Computed values

crystal  symmetry  case  theory  remark  result  experimental value
monoclinic Pt<sub>3</sub>Si  -  -1% biaxial strain in the (100) plane  HSE06  -  density of states within about 0.2 eV of the Fermi energy 0.133 states/eV per atom; strain energy 3.246 meV/atom; ⟨σ<sub>∥</sub>⟩ (tension positive) -3.514 GPa  -
BaB2PbO6  R-3  -  SevenNet-0 (machine-learned potential)  -  volume 14.2 A^3/atom  -
VGeO<sub>4</sub>  No. 47  -  PBEsol  -  density of states within about 0.4 eV of the Fermi energy 0.362 states/eV per atom; spin polarization ratio near the Fermi energy 76.54 %; largest on-site spin moment 0.874 Bohr magnetons; energy relative to the I41md ordering -19.04 meV/atom  -
SrIr<sub>2</sub>P<sub>2</sub>  No. 139  -1.5% uniaxial strain along [110]  SG4  -  volume 18.0 A^3/atom  -
tetragonal TiIr  -  +0.8% uniaxial strain along [110]  HSE06  -  volume 14.8 A^3/atom  unstrained TiIr (P4/mmm): volume = 14.74 Å³/atom (diffraction)
LaCdPS  No. 166  +1.8% shear strain between [0001] and [1-100]  HSE06  -  calculated bandgap 1.17 eV  -
ordered Sc<sub>2</sub>S<sub>0.5</sub>Se<sub>2.5</sub>  No. 12  +2.4% uniaxial strain along [100]  r²SCAN  -  volume 24.1 A^3/atom  -
Ir<sub>4</sub>Pt<sub>6</sub>Ni<sub>2</sub>CuAu<sub>3</sub>  No. 1  at 6 GPa  PBEsol  -  volume 14.1 A^3/atom  -
TiZrSnS<sub>6</sub>  No. 146  on the lattice of TiVSnS6  PBEsol  -  calculated smallest valence-to-conduction band gap at the same k-point 0.656 eV  -
V<sub>2</sub>NiAl<sub>2</sub>B<sub>2</sub>  No. 65  -  PBEsol  -  density of states within about 0.2 eV of the Fermi energy 0.610 states/eV per atom  -
InGaTa2O8  Cm  -  r²SCAN  -  hole effective mass (harmonic mean over directions) 2.893 m₀  -
ScInTe2  R-3m  -  vdW-DF  -  ΔH<sub>f</sub> -0.97 eV/atom  -
AlSn  No. 187  -  LDA  -  ΔH<sub>f</sub> 0.12 eV/atom  -
V<sub>7</sub>Ru  No. 139  -  optB86b-vdW+SOC  -  density of states within about 0.2 eV of the Fermi energy 1.119 states/eV per atom  -
Co<sub>2</sub>PdFe<sub>4</sub>  No. 107  -0.8% biaxial strain in the (110) plane  r²SCAN  -  a-axis lattice constant 2.845 angstrom; lattice constant c 20.71 angstrom; crystal density 8.872 g/cc; average nearest-neighbour interatomic distance 2.446 angstrom; shortest Fe nearest-neighbour distance 2.395 angstrom; maximum first-shell bond length around iron 2.882 angstrom  -
Hf<sub>6</sub>PtSn  No. 143  -  SOGGA11  doubtful: it includes the strain energy of another functional's geometry  ΔH<sub>f</sub> -0.45 eV/atom  -
SrMg<sub>2</sub>Hg<sub>2</sub>  No. 139  +0.8% biaxial strain in the (100) plane  HISS  -  calculated bandgap 0.00 eV  -
CoPd<sub>7</sub>  No. 139  -  LDA  -  magnetization M 0.48 μB per atom  -
BaAgNiAl<sub>5</sub>  No. 12  -0.75% uniaxial strain along [010]  PET-MAD-S 1.6 (machine-learned potential)  -  volume 19.4 A^3/atom  -
CaInAlSe4  I-4  +2% biaxial strain in the (100) plane  HSE06  -  lattice constant c 9.692 angstrom; crystal density 3.858 g/cc; average nearest-neighbour interatomic distance 2.491 angstrom; shortest In nearest-neighbour distance 2.591 angstrom; maximum first-shell bond length around indium 2.598 angstrom; ε<sub>⊥</sub> (normal to the (100) plane) -1.574 %  -
LiYbSi  P-6m2  -  PBEsol  -  ΔH<sub>f</sub> -0.39 eV/atom  -
coesite (silicon(IV) oxide)  -  +1.6% biaxial strain in the (010) plane  GW (G0W0@r²SCAN)  -  calculated smallest valence-to-conduction band gap at the same k-point 8.968 eV  unstrained SiO2 (P42/mnm): optical gap = 8.75 eV (single crystal, 290 K, optical absorption threshold)
C<sub>12</sub>H<sub>10</sub>Cl<sub>2</sub>HgN<sub>2</sub>O<sub>4</sub>  No. 2  -  HSE06+D3(BJ)  -  volume 11.2 A^3/atom  volume = 11.63 Å³/atom (298 K, diffraction)
Hf<sub>2</sub>TiRu  No. 123  +0.75% biaxial strain in the (001) plane  r²SCAN  -  ε<sub>⊥</sub> (normal to the (001) plane) -0.772 %  -